Computed values

compound, space group, case, functional, remark, result, lab value
orthorhombic ordered MoSn1.5Ge0.5, #42, -, hybrid DFT (HSE06), -, electronic density of states near the Fermi level (within about 0.2 eV) 0.243 states/eV per atom, -
triclinic Cs2Zn3Zr2S8, #2, -, DFT (PBEsol), without LO-TO splitting, highest-frequency Γ mode without LO–TO splitting 373 1/cm, -
tetragonal SnSi2, #119, -, PBEsol on HSE06 bands with spin–orbit coupling, doubtful, hole mobility μ⊥ at 300 K (perpendicular to the strain plane) 3456 cm²/Vs, -
rhombohedral Mg2Zn5STe6, #160, -, DFT (r2SCAN), -, electron band mass 0.20 m_e, -
monoclinic Ba2GeTe4, #11, -, hybrid DFT (HSE06), -, mean atomic volume 38.8 A^3/atom, -
cubic Nb3WO8, #221, -, DFT (r2SCAN), -, mean atomic volume 10.1 A^3/atom, -
ZnNbPt2, P4/mmm, on the lattice of MgNbPt2, DFT (PBEsol), -, theoretical energy gap 0.00 eV, -
rhombohedral MgCd3Se3S, #160, -, DFT (r2SCAN), -, "relative permittivity εr (electronic contribution, averaged over directions) 5.564; long-wavelength index of refraction (isotropic average) 2.359", -
rhombohedral LiLuC2O6, #148, -, DFT (r2SCAN), -, "relative permittivity εr (electronic contribution, averaged over directions) 2.883; long-wavelength index of refraction (isotropic average) 1.698; optical anisotropy Δn (ne − no) -0.215", -
rhombohedral ordered Mg0.5Zn0.5O, #160, -, GW (G0W0 from r2SCAN), -, theoretical minimum direct energy gap 3.714 eV, "Mg0.5Zn0.5O (alloy, P63mc): band gap 4.5 eV (film)"
orthorhombic ZrMoS4, #59, "+3.6% uniaxial strain along [100], other dimensions held", GFN1-xTB (tight binding), doubtful: it relaxed to a cell whose proportions differ from the given one's by over 8%; without LO-TO splitting, highest-frequency Γ mode without LO–TO splitting 329 1/cm, -
trigonal HfSn2O6, #162, +2.4% uniaxial strain along [0001], rev-vdW-DF2, -, mean atomic volume 12.4 A^3/atom, -